Simulation summary

formula  space group  system  functional  remark  result  measured
V2TiC2  Immm, No. 71  -  r2SCAN  -  density of states within about 0.2 eV of the Fermi level 0.379 states/eV per atom  -
NaCl  R3m  +3% biaxial strain in the (11-20) plane  r2SCAN  -  volume 29.6 Å³/atom  unstrained NaCl (Fm-3m): volume 21.99 Å³/atom (293 K, diffraction)
C14H8Se2  Pbca, No. 61  at 2 GPa  HISS  -  calculated smallest direct gap 3.287 eV; hole mass (harmonic mean over directions) 1.109 m_e  -
NbCrN  P4/nmm  +1.6% biaxial strain in the (100) plane  r2SCAN  -  lattice constant c 7.476 Å; density 7.767 g/cm³; mean distance to the nearest neighbour 2.098 Å; shortest distance from N to its first shell of neighbours 2.070 Å; longest distance from N to its first shell of neighbours 2.381 Å; strain normal to the (100) plane -1.011 %  unstrained NbCrN (P4/nmm): a = 3.029, c = 7.36 Å (powder X-ray diffraction)
Cu2Ag2Pt3  C2/m, No. 12  -  PBEsol  -  density 15.22 g/cm³; mean distance to the nearest neighbour 2.632 Å; lattice constant a 8.815 Å; lattice constant b 3.897 Å; lattice constant c 5.920 Å; β of the conventional cell 95.39 °  -
CoBaC2O6  R-3m, No. 166  moments aligned ferromagnetically  optB86b-vdW  doubtful: it includes the strain energy of another functional's geometry  formation energy -1.80 eV/atom  -
SrCsCO3F  P-6m2, No. 187  -2% (11-20) biaxial strain  HSE06  -  lattice constant a 5.338 Å; lattice constant c 4.856 Å; density 4.078 g/cm³; mean distance to the nearest neighbour 1.855 Å; shortest distance from Sr to its first shell of neighbours 2.428 Å; longest distance from Sr to its first shell of neighbours 2.751 Å  -
Mo2CoNi2Si4  P3m1  -  r2SCAN  -  volume 13.8 Å³/atom  -
BeZn7Se7Te  P3m1, No. 156  -  HSE06  -  volume 23.1 Å³/atom  -
Al4PAsSb2  I-42m  -  GW (G₀W₀@HSE06)  -  calculated band gap 1.77 eV  -
Pt2P  I4/mcm, No. 140  keeping the Ni2P lattice  SCAN+rVV10  doubtful: a control may not isolate what it is meant to, or may not be quite as described  density of states within about 0.4 eV of the Fermi level 0.441 states/eV per atom  -
SnZnAu2Sr  F222, No. 22  F222 site ordering  r2SCAN  -  formation energy -0.55 eV/atom  -
AuMgSb  P63mc, No. 186  -  HSE06  doubtful: it includes the strain energy of another functional's geometry  formation energy -0.38 eV/atom  -
OsPbF6  R-3m, No. 166  -  r2SCAN  -  lowest optical phonon at the zone centre (negative if imaginary) -825.9 cm⁻¹  -
SnTiLi8O8  Amm2, No. 38  -  MACE-MPA-0 (machine-learned potential)  without LO-TO splitting  highest zone-center phonon frequency 702 cm-1  -
InZnCe  P63/mmc, No. 194  +2.25% (11-20) biaxial strain  PBEsol+SOC  -  density of states within about 0.2 eV of the Fermi level 2.534 states/eV per atom; largest spin moment on one atom 0.656 μB; largest orbital moment on one atom, in size 0.467 μB  -